Computed values

compound  space group  functional  remark  result  lab value
AlBaInTe4  P4/nbm, tetragonal  r²SCAN+rVV10  -  density 5.25 g/cm³; energy above competing phases 12 meV/atom; cohesive energy 3.66 eV/atom  -
AgBaPd  P63/mmc, hexagonal  DFT (PBEsol)  -  density 7.36 g/cm³; states at Fermi level 0.37 per eV per atom  -
Cu5Ga  P-62m, hexagonal  r2SCAN meta-GGA  -  density 9.05 g/cm³; energy above competing phases -3 meV/atom; cohesive energy 3.79 eV/atom; states at Fermi level 0.27 per eV per atom  -
spinel magnesium scandium sulfide  -  HSE06 hybrid DFT  -  calculated least direct gap 2.61 eV  band gap = 3.0 eV (powder, 300 K, optical)
wurtzite (2H) Al3GaN4 layer 20 µm thick with a dopant density of 4 × 10^15 cm^-3  -  Quantum ESPRESSO (PBE)  -  breakdown voltage 5660 V; log10 of the tunnelling current at breakdown -7.84 A/cm²; field at which electrons ionise 10⁴ times per cm 5.21 MV/cm; holes' ionisation threshold 4.50 eV  -
Ge2KRh2  I4/mmm, tetragonal  r2SCAN meta-GGA  -  magnetic moment 0.00 μB/atom  -
Si, doped with 10^20.31 cm⁻³ B, grown at 500 °C with 10^0 bar of hydrogen, annealed at 500 °C  -  Ours   (r²SCAN)  an upper limit  log10 of the compensating charge per cm³ 12  -
TiN: the TiN(001) surface with 1 N, 1 O and 2 H added, structure fd4a4c  -  Ours   (PBEsol)  -  energy from the start -0.24 eV  -
BaNiN  Pbcm  r2SCAN meta-GGA  -  magnetic moment 0.00 μB/atom  -
davemaoite (calcium metasilicate)  Pm-3m, cubic  r2SCAN meta-GGA  -  volume 9.1 Å³/atom  CaSiO3 (P-1): volume = 13.36 Å³/atom (diffraction)
Pd3Rh/Rh/Pt(111) (ε = +1.5%)  -  RPBE  -  d-band centre -1.99 eV  -
SiO2: α-quartz with 2 C, 1 O and 2 H added, structure edc1cc  -  Ours   (PBEsol)  -  energy from the start -0.58 eV  -